Calculated properties

Calculations on Bi3FeO6 in Cmc21 with r²SCAN+U yield a maximum local moment m_max of 3.71 Bohr magnetons, a saturation magnetic polarisation J_s of 0.00 T and an energy change from FM to the most stable non-FM ordering of -3 meV per magnetic atom.
Calculations on SmMnB₄ in Pbam, No. 55 with DFT (r2SCAN) (remark: 4f moments left out) yield a maximum local moment m_max of 2.42 Bohr magnetons, a saturation magnetic polarisation J_s of 0.00 T, a magnitude of the spin polarization at the Fermi level of 0.00 % and an energy change from FM to the most stable non-FM ordering of -27 meV per magnetic atom.
Calculations on PtCrSbO₆ in P4₂nm, No. 102 with r²SCAN+U yield a maximum local moment m_max of 2.41 Bohr magnetons, a saturation magnetic polarisation J_s of 0.00 T and an energy change from FM to the most stable non-FM ordering of -3 meV per magnetic atom.
Calculations on Mn₄Ta₂O₉ in P-3c1, No. 165 with DFT (r2SCAN) yield a maximum local moment m_max of 4.14 Bohr magnetons, a saturation magnetic polarisation J_s of 0.00 T and an energy change from FM to the most stable non-FM ordering of -66 meV per magnetic atom. Experiment gives it an ordered moment of 4.8 μB (trigonal corundum-derived, for Mn, 1 K, powder neutron diffraction).
Calculations on Ba₅Sr₄Ca₄ in I4/m, No. 87 with r²SCAN+rVV10 (remark: the magnetic order is undecided) yield a maximum local moment m_max of 0.05 Bohr magnetons, a saturation magnetic polarisation J_s of 0.01 T and a magnitude of the spin polarization at the Fermi level of 4 %.
Calculations on La7Ga16HfO36 in P1 with DFT (r2SCAN) (remark: the magnetic order is undecided) yield a maximum local moment m_max of 0.07 Bohr magnetons and a saturation magnetic polarisation J_s of 0.02 T.
Calculations on maricite-type AgMnVO₄ with r²SCAN+rVV10 yield a maximum local moment m_max of 4.01 Bohr magnetons, a saturation magnetic polarisation J_s of 0.00 T and an energy change from FM to the most stable non-FM ordering of -14 meV per magnetic atom.
Calculations on Hg₇Cd₂₄PtTe₃₂ in Cmm2, No. 35 with r²SCAN+rVV10 yield a maximum local moment m_max of 0.65 Bohr magnetons, a saturation magnetic polarisation J_s of 0.00 T and an energy change from FM to the most stable non-FM ordering of -17 meV per magnetic atom.
Calculations on C15b Laves phase CaMgNi₄ with DFT (r2SCAN) yield a maximum local moment m_max of 0.39 Bohr magnetons, a saturation magnetic polarisation J_s of 0.19 T, a magnitude of the spin polarization at the Fermi level of 46 % and an energy change from FM to the most stable non-FM ordering of 9 meV per magnetic atom.
With DFT (r2SCAN), we obtain for Co₂Ge (dicobalt germanide) in Pnma, No. 62 a maximum local moment m_max of 1.20 Bohr magnetons, a saturation magnetic polarisation J_s of 0.58 T, a magnitude of the spin polarization at the Fermi level of 45 % and an energy change from FM to the most stable non-FM ordering of 5 meV per magnetic atom.
With DFT (r2SCAN), we obtain for V72CuGe23N24 in Fmm2 (remark: the magnetic order is undecided) a maximum local moment m_max of 0.65 Bohr magnetons, a saturation magnetic polarisation J_s of 0.01 T and a magnitude of the spin polarization at the Fermi level of 1 %.
Calculations on Eu₃Bi₂S₄F₄ in I4/mmm, No. 139 with r²SCAN+rVV10 (remark: the magnetic order is undecided) yield a maximum local moment m_max of 6.64 Bohr magnetons, a saturation magnetic polarisation J_s of 0.91 T, a magnitude of the spin polarization at the Fermi level of 84 % and an energy change from FM to the most stable non-FM ordering of 0.0 meV per magnetic atom. As measured, it has a saturation moment per atom of 1.291 μB (polycrystal, saturation value of a Brillouin fit to M(H) at 5 K).
With HSEsol, we obtain for K₇Ca₈Bi₈MgCl₄₈ in P1, No. 1 (remark: the magnetic order is undecided) a maximum local moment m_max of 0.29 Bohr magnetons and a saturation magnetic polarisation J_s of 0.01 T.
With r²SCAN0, we obtain for BaPdHf₇O₁₆ in P1, No. 1 (remark: the magnetic order is undecided) a maximum local moment m_max of 1.36 Bohr magnetons, a saturation magnetic polarisation J_s of 0.07 T and an energy change from FM to the most stable non-FM ordering of 0.0 meV per magnetic atom.
With r²SCAN+rVV10, we obtain for Cu₃GeO₄ in Pmn2₁, No. 31 (remark: the magnetic order is undecided) a maximum local moment m_max of 0.35 Bohr magnetons, a saturation magnetic polarisation J_s of 0.13 T, a magnitude of the spin polarization at the Fermi level of 100 % and an energy change from FM to the most stable non-FM ordering of 0.0 meV per magnetic atom.
With r²SCAN+U, we obtain for Sr₃MnTi₂O₉ in P-3m1, No. 164 a maximum local moment m_max of 2.55 Bohr magnetons, a saturation magnetic polarisation J_s of 0.00 T and an energy change from FM to the most stable non-FM ordering of -10 meV per magnetic atom.
Calculations on CaVSiO₅ in P2₁/c, No. 14 with r²SCAN+U yield a maximum local moment m_max of 0.74 Bohr magnetons, a saturation magnetic polarisation J_s of 0.00 T and an energy change from FM to the most stable non-FM ordering of -1 meV per magnetic atom.
Calculations on FeGa₈Sn₇F₄₀ in C2, No. 5 with DFT (r2SCAN) (remark: the magnetic order is undecided) yield a maximum local moment m_max of 3.39 Bohr magnetons, a saturation magnetic polarisation J_s of 0.06 T and an energy change from FM to the most stable non-FM ordering of 0.0 meV per magnetic atom.
With r²SCAN+rVV10, we obtain for BiNi2InO6 in R3 a maximum local moment m_max of 1.58 Bohr magnetons, a saturation magnetic polarisation J_s of 0.00 T, a magnitude of the spin polarization at the Fermi level of 17 % and an energy change from FM to the most stable non-FM ordering of -73 meV per magnetic atom.
Calculations on Fe7Ni in Im-3m with DFT (r2SCAN) yield a maximum local moment m_max of 2.88 Bohr magnetons, a saturation magnetic polarisation J_s of 2.47 T, a magnitude of the spin polarization at the Fermi level of 14 % and an energy change from FM to the most stable non-FM ordering of 180 meV per magnetic atom.
Calculations on CoPt3O6 in Cmmm with r²SCAN+U yield a maximum local moment m_max of 2.66 Bohr magnetons, a saturation magnetic polarisation J_s of 0.00 T and an energy change from FM to the most stable non-FM ordering of -4 meV per magnetic atom.
Calculations on Bi7Al8W(BO3)16 in C2 with DFT (r2SCAN) (remark: the magnetic order is undecided) yield a maximum local moment m_max of 1.17 Bohr magnetons, a saturation magnetic polarisation J_s of 0.03 T and an energy change from FM to the most stable non-FM ordering of 0.0 meV per magnetic atom.
Calculations on CuAl8W7O32 in C2 with r²SCAN+U (remark: the magnetic order is undecided) yield a maximum local moment m_max of 0.68 Bohr magnetons, a saturation magnetic polarisation J_s of 0.02 T and an energy change from FM to the most stable non-FM ordering of -1 meV per magnetic atom.
Calculations on cobalt aluminate spinel with r²SCAN+U yield a maximum local moment m_max of 2.50 Bohr magnetons, a saturation magnetic polarisation J_s of 0.00 T and an energy change from FM to the most stable non-FM ordering of -11 meV per magnetic atom. Experiment gives CoAl2O4 (Fd-3m) an ordered moment of 1.9 μB (spinel, for Co, collinear, along [001]).
Calculations on Cr₈ZrTi₇F₄₈ in I4/mmm, No. 139 with r²SCAN+U yield a maximum local moment m_max of 3.14 Bohr magnetons, a saturation magnetic polarisation J_s of 0.00 T and an energy change from FM to the most stable non-FM ordering of -2 meV per magnetic atom.
With r²SCANh, we obtain for Al₇W₈TcO₃₂ in Cm, No. 8 (remark: the magnetic order is undecided) a maximum local moment m_max of 1.51 Bohr magnetons and a saturation magnetic polarisation J_s of 0.05 T.
Calculations on MnFe4Ge in Cmmm with DFT (r2SCAN) (remark: the magnetic order is undecided) yield a maximum local moment m_max of 3.22 Bohr magnetons, a saturation magnetic polarisation J_s of 0.00 T, a magnitude of the spin polarization at the Fermi level of 0.00 % and an energy change from FM to the most stable non-FM ordering of -2 meV per magnetic atom.
Calculations on Mo₃FeB₃ in Cmcm, No. 63 with DFT (r2SCAN) yield a maximum local moment m_max of 1.74 Bohr magnetons, a saturation magnetic polarisation J_s of 0.27 T, a magnitude of the spin polarization at the Fermi level of 15 % and an energy change from FM to the most stable non-FM ordering of 27 meV per magnetic atom.
Calculations on Sc4GaTe in Pnma with r²SCAN+rVV10 (remark: the magnetic order is undecided) yield a maximum local moment m_max of 0.32 Bohr magnetons, a saturation magnetic polarisation J_s of 0.05 T, a magnitude of the spin polarization at the Fermi level of 6 % and an energy change from FM to the most stable non-FM ordering of -7 meV per magnetic atom.
Calculations on Co₅SiB₂ in I4/mcm, No. 140 with DFT (r2SCAN) (remark: the magnetic order is undecided) yield a maximum local moment m_max of 1.25 Bohr magnetons, a saturation magnetic polarisation J_s of 0.86 T, a magnitude of the spin polarization at the Fermi level of 3 % and an energy change from FM to the most stable non-FM ordering of 2 meV per magnetic atom.
With DFT (r2SCAN), we obtain for pyrite cobalt disulfide a maximum local moment m_max of 1.05 Bohr magnetons, a saturation magnetic polarisation J_s of 0.28 T, a magnitude of the spin polarization at the Fermi level of 100 % and an energy change from FM to the most stable non-FM ordering of 69 meV per magnetic atom. In the lab, it shows an ordered moment of 0.85 μB (for Co, neutron diffraction) and a saturation moment per atom of 0.3167 μB (cubic pyrite, single crystal, 2 K, SQUID magnetometry).
With r²SCAN+rVV10, we obtain for Heusler Co₂FeGe in Fm-3m, No. 225 a maximum local moment m_max of 3.11 Bohr magnetons, a saturation magnetic polarisation J_s of 1.52 T, a magnitude of the spin polarization at the Fermi level of 100 % and an energy change from FM to the most stable non-FM ordering of 179 meV per magnetic atom. Measurements on Co2FeGe (Fm-3m) find a saturation moment per atom of 1.39 μB (at 4.2 or 5 K).